Calculated properties

crystal	symmetry	system	method	result	measured
rhombohedral LaYO2(11-23)	R-3m	-	DFT (r2SCAN)	WF 2.41 eV	-
rhombohedral CdInPS	R3m	-	r2SCAN+rVV10	modulus of rigidity 25 GPa; Young modulus 67 GPa	-
WC-type HfS	P-6m2	-	DFT (r2SCAN)	modulus of rigidity 101 GPa; Young modulus 250 GPa	-
rhombohedral Hf2NiAl3(12-32)	R-3m	spin-restricted	DFT (r2SCAN)	WF 4.00 eV	-
K3Ag2	C2/c	-	DFT (r2SCAN)	formation enthalpy 0.07 eV per atom	-
triclinic RbSnTe3	P-1	-	r2SCAN+rVV10	modulus of rigidity 6 GPa; Young modulus 16 GPa	-
orthorhombic ZrTaN3	Pnma	In substituting for Zr	r2SCAN, against HSE06's band edges	donor energy level below the bottom of the conduction band 0.34 eV; depth of the defect's deepest level from the nearer band edge 0.12 eV; In acceptor level above the valence band maximum 0.12 eV	-
CrB-type ScSi	Cmcm	-	r2SCAN+rVV10	computed bandgap energy 0.00 eV	band gap 0 eV (metallic, no gap)
CeCo3Ga2	P-62m	-	DFT (r2SCAN)	magnetic moment 0.53 Bohr magnetons per atom	-
tetragonal BaMg4Ge3	P4/mmm	-	DFT (r2SCAN)	V/N 23.4 Å³ per atom	-
AgV4O10	Cm	-	DFT (r2SCAN)	formation enthalpy -2.30 eV per atom	-
B1 magnesium monosulfide	-	-	DFT (r2SCAN)	shallow-donor binding energy in the hydrogenic effective-mass approximation 29.4 meV; donor Bohr radius 16.6 Å; static dielectric constant for point-charge screening 14.5	-
rhombohedral Ge2Te3	R-3m	-	optB86b-vdW	V/N 27.1 Å³ per atom	-
tetragonal magnesium germanium diarsenide	I-42d	Zn substituting for Ge	the study of a defect (r2SCAN, against HSE06's band edges, with one trapped carrier's self-interaction removed)	defect formation energy at mid-gap under the most favorable growth conditions 1.27 eV	-
monazite lanthanum(III) phosphate	-	-	an estimate of Ce³⁺'s light (PBEsol ΔSCF and a learned potential's force constants, scaled to measurement)	estimated Ce³⁺ 5d→4f emission energy 3.70 eV	-
Gd3(BO3)2F3	C2/c	-	DFT (r2SCAN)	mass density 6.63 g cm⁻³; formation energy ΔEcp relative to the most competing phases 16 meV/atom; atomisation energy per atom 6.76 eV per atom	density 6.628 g/cm³ (single crystal, 293 K, X-ray density, single-crystal X-ray diffraction)